formula & case & method & remark & theoretical minimum vertical band gap [eV] & experimental value \\
\hline
trigonal Te & -0.8% (0001) biaxial strain & LDA & doubtful: the gap is so narrow that the bands may be crossed or inverted & 0.057 & unstrained Te (P3221): band gap 0.33 eV \\